Crystal & Space group & Case & Theory & Remark & Cell volume per atom [Å^3/atom] & experiment \\
\hline
Li$_4$NCl & R$\bar{3}$m, rhombohedral & biaxially strained by -1.5% in the (10$\bar{1}$0) plane & WC & - & 12 & - \\
InFeSc$_2$ & P4/mmm, tetragonal & - & DFT (LDA) & - & 17 & - \\
KHBr$_2$ & R$\bar{3}$m, rhombohedral & - & PET-OMat-S+D3(BJ) (machine-learned potential) & - & 36 & - \\
S & Cmcm, orthorhombic & pressurized to 4.5 GPa & HSE06+D3 & - & 20 & S (Fddd) at ambient pressure: volume = 25.76 Å³/atom (298 K, diffraction) \\
Li$_3$Cs$_3$As$_2$ & R$\bar{3}$m, rhombohedral & - & MACE-MPA-0 (machine-learned potential) & - & 35 & - \\
PtCr & Pmma, orthorhombic & biaxially strained by -1% in the (001) plane & SevenNet-l3i5 (machine-learned potential) & - & 14 & - \\
CoRu$_5$W$_2$ & Amm2, orthorhombic & - & HSE12 & - & 13 & - \\
InGaAs$_2$ & Pmc2$_1$, orthorhombic & - & DFT (PBEsol) & - & 25 & - \\
Zn$_2$LaSrSi$_2$ & P$\bar{3}$m1, trigonal & - & DFT (r2SCAN) & - & 23 & - \\
CO$_2$ & P4$_2$/mnm, tetragonal & pressurized to 6 GPa & r²SCAN+D3(BJ) & - & 11 & CO2 (Pa-3) at ambient pressure: volume = 14.82 Å³/atom (150 K, diffraction) \\
Fe$_2$YC$_2$ & I4/mmm, tetragonal & - & DFT (PBEsol) & - & 11 & - \\
D022 NbAl3 & I4/mmm & +2% biaxial strain in the (110) plane & HISS & - & 16 & - \\
alpha-CdP$_2$ & - & pressurized to 2 GPa & DFT (r2SCAN) & - & 23 & CdP2 (Pna21) at ambient pressure: volume = 23.07 Å³/atom (diffraction) \\
WIr4Ag3 & I4/mmm & - & HSEsol & - & 15 & - \\
CuAuPtSc & Pmmm, orthorhombic & biaxially strained by +2.25% in the (001) plane & DFT (r2SCAN) & - & 16 & - \\
C$_{16}$H$_8$Br$_8$GaS$_4$Se$_8$ & C2/c, monoclinic & -0.5% [001] uniaxial strain & rVV10 & - & 19 & unstrained C16H8Br8GaS4Se8 (C2/c): volume = 19.03 Å³/atom (293 K, diffraction) \\
TiHf$_3$O$_8$ & R$\bar{3}$m, rhombohedral & pressurized to 15 GPa & DFT (PBEsol) & - & 10 & - \\
CaSnTeO6 & P312 & +2% uniaxial strain along [1-100] & DFT (PBEsol) & - & 14 & - \\
Pt$_2$ZrS$_6$ & C2/m, monoclinic & -1% [010] uniaxial strain & PET-OMAD-S+D3(BJ) (machine-learned potential) & doubtful: it relaxed to a cell whose proportions differ from the given one's by over 8% & 18 & - \\
Al$_2$NiRu & P4/mmm, tetragonal & - & HSE12 & - & 12 & - \\
HgAl4As4Se & R3m & - & DFT (r2SCAN) & - & 24 & - \\
Al$_{10}$Ni$_2$NbTaTi$_2$ & I4/mmm, tetragonal & - & DFT (r2SCAN) & - & 15 & - \\
La2NiCdO6 & R3 & R3 order with 43% unlike pairs & PET-MAD-S 1.6+D3(BJ) (machine-learned potential) & - & 13 & - \\
MgLa3S & Pmmm & - & DFT (PBEsol) & - & 31 & - \\
BiAs$_2$Te$_3$ & P$\bar{3}$m1, trigonal & - & SCAN+rVV10 & - & 28 & - \\
PtCuNb$_{16}$ & Cmmm, orthorhombic & biaxially strained by +0.8% in the (010) plane & DFT (PBEsol) & - & 17 & - \\
Sn$_2$CuAg$_3$ & Amm2, orthorhombic & - & SevenNet-l3i5 (machine-learned potential) & - & 19 & - \\
Sc$_4$YN$_5$ & R$\bar{3}$m, rhombohedral & +1% [1$\bar{1}$00] uniaxial strain & DFT (PBEsol) & - & 12 & - \\
Ni$_7$Si & Fm$\bar{3}$m, cubic & +1.2% [111] uniaxial strain & DFT (PBEsol) & - & 10 & - \\
Al$_3$CoNb$_2$ & R$\bar{3}$m, rhombohedral & - & SevenNet-l3i5 (machine-learned potential) & - & 15 & - \\
RuCoSc$_{10}$ & P$\bar{1}$, triclinic & - & MACE-MPA-0 (machine-learned potential) & - & 22 & - \\
Ru$_2$ScKO$_6$ & P4/mmm, tetragonal & pressurized to 6 GPa & DFT (PBEsol) & - & 11 & - \\